Computed values

1. ordered VS0.5Se1.5, two-dimensional crystal: DFT-PBEsol net moment 0.3 μB/atom
2. Fe3Mn (P4/mmm), +3% biaxial strain in the (100) plane: DFT-r2SCAN net moment 1.9 μB/atom
3. Zn2NiMn (P4/mmm): DFT-PBE net moment 0.8 μB/atom
4. Fe4V4Si7 (I4/mmm): DFT-PBE net moment 0.0 μB/atom
5. CuCoLa2Sb4 (P-4m2): DFT (LDA) net moment 0.1 μB/atom
6. NiCo2 (Cm), +3% uniaxial strain along [001]: DFT-PBEsol net moment 1.3 μB/atom
7. Tl3Gd (Pm-3m): DFT-PBE net moment 1.8 μB/atom
8. NiBa2Cl4I2 (I4/mmm): DFT-PBEsol net moment 0.2 μB/atom
9. cubic perovskite CoSrO3 (Pm-3m), -0.5% biaxial strain in the (001) plane: DFT-PBEsol net moment 0.5 μB/atom; vs measured: unstrained CoSrO3 (cubic perovskite, Pm-3m): saturation moment per atom = 0.5 μB
10. MnNiCl4 (Cmmm), +0.75% shear strain between [001] and [010]: PBEsol+U net moment 0.5 μB/atom
11. CrB3P (P2_1/c): DFT-PBE net moment 0.0 μB/atom
12. InNiTi (Amm2): DFT (LDA) net moment 0.1 μB/atom
13. CrNbTe4, sheet, +2% biaxial strain in its plane: DFT-PBE net moment 0.4 μB/atom
14. RuZrSr2O6 (I4/m): DFT-PBEsol net moment 0.2 μB/atom
15. L12 NiFe3 (Pm-3m), on the lattice of Fe3Ga: WC net moment 2.1 μB/atom
16. Fe2SeTe (P4mm): rev-vdW-DF2 net moment 0.9 μB/atom